formula & space group & method & result & experiment \\
\hline
Ni3B & Pnma & DFT (PBE) & cell parameter a 5.185 Å; unit-cell parameter b 6.642 Å; unit cell dimension c 4.398 Å & a = 5.222, b = 6.617, c = 4.392 Å (polycrystal, 293 K, Guinier powder X-ray diffraction, on the paper's own axes) \\
BaIn2O4 & P21/c & DFT (PBEsol) & cell parameter a 10.395 Å; unit-cell parameter b 5.833 Å; unit cell dimension c 14.416 Å; β 109.89 degrees & - \\
Ga$_4$SnS$_7$ & Pc & AM05 & cell parameter a 7.287 Å; unit-cell parameter b 6.423 Å; unit cell dimension c 12.518 Å; β 106.22 degrees & a = 7.269, b = 6.361, c = 12.408 Å (293 K, X-ray diffraction, on the paper's own axes) \\
tetragonal CsPb$_2$Br$_5$ & - & DFT (PBE) & cell parameter a 8.606 Å; unit cell dimension c 16.064 Å & a = 8.493, c = 15.179 Å (layered tetragonal, single crystal, 300 K, single-crystal XRD) \\
BaDy2CuO5 & Pnma & PBE+D3 & cell parameter a 12.149 Å; unit-cell parameter b 5.657 Å; unit cell dimension c 7.147 Å & a = 12.248, b = 5.66, c = 7.173 Å (diffraction, on the paper's own axes) \\
R-phase BiFeO$_3$ & - & HSE06+D3 & cell parameter a 5.533 Å; unit cell dimension c 13.727 Å & a = 5.582, c = 13.875 Å (ceramic, phase in multiphase sample milled 5 h and sintered at 850 °C, XRD Rietveld refinement) \\
AlB2-type ScB$_2$ & - & r²SCANh & cell parameter a 3.139 Å; unit cell dimension c 3.522 Å & a = 3.146, c = 3.518 Å (hexagonal) \\
chalcopyrite CdSiAs$_2$ & I$\bar{4}$2d & OFR2 & cell parameter a 5.877 Å; unit cell dimension c 10.925 Å & a = 5.884, c = 10.882 Å (chalcopyrite, 298 K) \\
Ni$_{31}$Si$_{12}$ & P321 & optB88-vdW & cell parameter a 6.676 Å; unit cell dimension c 12.314 Å & a = 6.671, c = 12.288 Å (hexagonal, X-ray diffraction) \\
AlI$_3$ & P2$_1$/c & optB88-vdW & cell parameter a 9.602 Å; unit-cell parameter b 6.044 Å; unit cell dimension c 11.910 Å; β 107.90 degrees & - \\
matlockite-type SrClF & - & DFT-LDA & cell parameter a 4.018 Å; unit cell dimension c 6.800 Å & a = 4.126 Å (PbFCl type) \\
wurtzite BeO & - & vdW-DF-cx & cell parameter a 2.706 Å; unit cell dimension c 4.395 Å & a = 2.698, c = 4.38 Å (wurtzite, 298 K) \\